Simulation summary

Task: estimate the PBE result for zinc blende Si0.5Ge0.5 (space group F-43m).
Answer: theoretical widest gap near the Fermi level 0.554 eV and theoretical gap between filled and empty levels 0.554 eV
When Si0.5Ge0.5 (alloy, amorphous) is measured, the optical gap is 1.45 eV (film, hydrogenated a-Si,Ge:H, about 50 at.% Ge, glow discharge, Tauc plot).

Task: estimate the rSCAN result for N at the O position (N_O) (site 3 of 4) in Mg5 O6 Zn1 (space group P2/m) (8.33% N).
Answer: theoretical widest gap near the Fermi level 3.152 eV and theoretical gap between filled and empty levels 0.000 eV

Q: What does revTPSS give for a neutral Sc vacancy (site 2 of 2) in Sc2GaAlO6 (space group R3) (40-atom cell)?
A: The theoretical widest gap near the Fermi level is 4.364 eV and the theoretical gap between filled and empty levels is 0.000 eV.

Q: What does PBE give for ordered ScIn0.5Ga0.5O3 (space group P-3m1)?
A: The theoretical widest gap near the Fermi level is 2.216 eV and the theoretical gap between filled and empty levels is 2.216 eV.

Task: estimate the WC result for a neutral Se-on-Bi antisite defect (Se_Bi) (site 1 of 3) in a sheet of Bi3 Sb1 Se1 Te5 (20-atom cell).
Answer: theoretical widest gap near the Fermi level 0.447 eV and theoretical gap between filled and empty levels 0.000 eV

Task: estimate the PBE result for α-PbF2.
Answer: theoretical widest gap near the Fermi level 4.328 eV and theoretical gap between filled and empty levels 4.328 eV
In experiments on PbF2 (phase not stated), the band gap is 5.8 eV (300 K).

Q: What does HSEsol give for Ga substituting for Si (site 2 of 2) in GeSi2N4 (space group P21/m) (1 in 8)?
A: The theoretical widest gap near the Fermi level is 4.109 eV and the theoretical gap between filled and empty levels is 0.000 eV.

Task: estimate the PBE result for CuAu-ordered Ga0.5Al0.5N (space group P-4m2).
Answer: theoretical widest gap near the Fermi level 2.654 eV and theoretical gap between filled and empty levels 2.654 eV

Q: What does r2SCAN give for a neutral Ti-on-Zr antisite defect (Ti_Zr) in ordered PbZr0.5Ti0.5O3 (space group Imm2) (40-atom cell)?
A: The theoretical widest gap near the Fermi level is 2.853 eV and the theoretical gap between filled and empty levels is 2.853 eV.

Task: estimate the HSEsol result for Bi1 Sb3 Se3 Te3 (space group Cm).
Answer: theoretical widest gap near the Fermi level 0.306 eV and theoretical gap between filled and empty levels 0.306 eV

Task: estimate the PBEsol result for Sb at the Sn position (Sb_Sn) in K1 O3 Rb1 Sn2 (space group R-3m) (under +1% of biaxial strain in the (0001) plane (on the ordered crystal's own axes), 25% Sb).
Answer: theoretical widest gap near the Fermi level 0.769 eV and theoretical gap between filled and empty levels 0.000 eV

Task: estimate the HSE06 result for Cd at the Na position (Cd_Na) (9-fold site) in Na3As-type Na3Sb (1 in 18).
Answer: theoretical widest gap near the Fermi level 0.685 eV and theoretical gap between filled and empty levels 0.000 eV
In the lab, Na3Sb (hexagonal, P63/mmc) shows a band gap of 1.1 eV (n-type photocathode).

Q: What does LDA give for Sb at the S position (Sb_S) (site 1 of 5) in S1 Zn1 (space group Cm) (1 in 15) (remark: doubtful: the moment doesn't fit the electron count, so bands are partly filled on this k-mesh)?
A: The theoretical widest gap near the Fermi level is 1.313 eV and the theoretical gap between filled and empty levels is 0.000 eV.
Experimentally, undoped S1 Zn1 (β, zincblende, F-43m) has a band gap of 3.84 eV.

Task: estimate the rVV10 result for Ta at the Hf position (Ta_Hf) in Ge1 Hf1 O4 (space group Pmn2_1) (1 in 4).
Answer: theoretical widest gap near the Fermi level 1.781 eV and theoretical gap between filled and empty levels 0.000 eV

Task: estimate the PBE0 result for Cd1 Te1.
Answer: theoretical widest gap near the Fermi level 2.353 eV and theoretical gap between filled and empty levels 2.353 eV
Measurements on Cd1 Te1 (F-43m) find a band gap of 1.5 eV (sphalerite, at Γ).

Q: What does r2SCAN+rVV10 give for a neutral Bi vacancy (site 1 of 2) in GeBi2Sb2Te7 (space group P3m1) (48-atom cell)?
A: The theoretical widest gap near the Fermi level is 0.470 eV and the theoretical gap between filled and empty levels is 0.000 eV.

Q: What does HSE06 give for double perovskite Ca3WO6?
A: The theoretical widest gap near the Fermi level is 4.241 eV and the theoretical gap between filled and empty levels is 4.241 eV.
Experiment gives it a band gap of 3.6 eV (powder, diffuse reflectance).

Task: estimate the PBE result for KNaBr2F8 (space group I422).
Answer: theoretical widest gap near the Fermi level 3.034 eV and theoretical gap between filled and empty levels 3.034 eV

Task: estimate the HSE06@PBE result for a neutral Ge-on-Si antisite defect (Ge_Si) (site 3 of 3) in ordered Ge0.375Si0.625 (space group C2/c) (32-atom cell).
Answer: theoretical widest gap near the Fermi level 1.134 eV and theoretical gap between filled and empty levels 1.134 eV

Q: What does PBE0 give for Al at the Ga position (Al_Ga) in ordered In0.5Ga0.5P0.5As0.5 (space group R3m) (1 in 7)?
A: The theoretical widest gap near the Fermi level is 1.739 eV and the theoretical gap between filled and empty levels is 1.739 eV.

Q: What does HSE06@PBE give for Ca at the Sr position (Ca_Sr) in Hf1 O4 Sr2 (space group Pbam) (1 in 8)?
A: The theoretical widest gap near the Fermi level is 5.150 eV and the theoretical gap between filled and empty levels is 5.150 eV.

Task: estimate the PBE result for P at the Se position (P_Se) in a sheet of Hf1 Se2 (under -0.8% of biaxial strain in its plane, 7.14% P) (remark: doubtful: the cells may be in different spin or electronic states, so their differences needn't come from the stated change).
Answer: theoretical widest gap near the Fermi level 0.378 eV

Q: What does LDA give for P at the As position (P_As) in proustite (Ag3AsS3) (1 in 4)?
A: The theoretical widest gap near the Fermi level is 0.800 eV and the theoretical gap between filled and empty levels is 0.800 eV.
In experiments on undoped Ag3AsS3 (R3c), the band gap is 2.0 eV (approximate).

Task: estimate the r2SCAN result for Si at the Al position (Si_Al) in Al1 As1 (1 in 16) (remark: doubtful: the moment doesn't fit the electron count, so bands are partly filled on this k-mesh).
Answer: theoretical widest gap near the Fermi level 1.735 eV and theoretical gap between filled and empty levels 0.000 eV
As measured, undoped Al1 As1 (zincblende, F-43m) has a band gap of 2.15 eV (300 K, indirect).